Simulation summary

| Crystal | Symmetry | Case | Functional | Remark | Highest zone-center phonon [cm-1] | expt. |
|---|---|---|---|---|---|---|
| lithium iodide | I4/mmm, #139 | - | DFT-LDA | without LO-TO splitting | 268 | LiI (Fm-3m): highest zone-centre phonon 144 cm⁻¹ (film, far-infrared transmission) |
| LuScAl2O6 | Imm2 | - | DFT (PBEsol) | without LO-TO splitting | 758 | - |
| beta-NaFeO2-type magnesium silicon nitride | - | +1.2% biaxial strain in the (010) plane | DFT (PBEsol) | without LO-TO splitting | 932 | unstrained MgSiN2 (wurtzite-derived orthorhombic, Pna21): highest zone-centre phonon 1026 cm⁻¹ (powder, Raman) |
| Cs₂CaV₄O₁₂ | P4/mmm, #123 | - | SevenNet-0 (machine-learned potential) | without LO-TO splitting | 972 | - |
| zinc-blende SiGe | - | - | DFT (PBE) | without LO-TO splitting | 401 | Si0.5Ge0.5 (diamond-type random alloy, Fd-3m): highest zone-centre phonon 490 cm⁻¹ (film, 300 K, Raman scattering) |
| KLiTe2 | P63/mmc | at 1.5 GPa | DFT (PBE) | without LO-TO splitting | 200 | - |
| MnPbO4 | Cmmm | - | DFT (PBE) | without LO-TO splitting | 638 | - |
| beta-Pd₃Mg | - | - | MACE-MPA-0 (machine-learned potential) | without LO-TO splitting | 229 | - |
| In₃AlAs₂Bi₂ | Cm, #8 | - | PET-OMat-S (machine-learned potential) | without LO-TO splitting | 307 | - |
| ZrSiO4 | Cmmm | - | WC | without LO-TO splitting | 837 | ZrSiO4 (zircon, tetragonal, I41/amd): highest zone-centre phonon 1008 cm⁻¹ (Raman spectroscopy) |
| Sr3Hg | Fm-3m | - | PET-OMAD-S (machine-learned potential) | without LO-TO splitting | 117 | - |
| BaMg₂P₂ | P3̄m1, #164 | +2.25% biaxial strain in the (0001) plane | DFT (PBEsol) | without LO-TO splitting | 303 | - |